formula; symmetry; case; functional; remark; highest Γ-point phonon frequency [cm⁻¹]; observed
eta-AuSn₄; Ccce; +1.5% uniaxial strain along [100]; DFT-r2SCAN; without LO-TO splitting; 135; -
As5 Ga1 In4; Imm2; -; DFT-r2SCAN; without LO-TO splitting; 245; In0.8Ga0.2As (alloy, F-43m): highest zone-centre phonon = 250 cm⁻¹ (far-infrared reflectivity)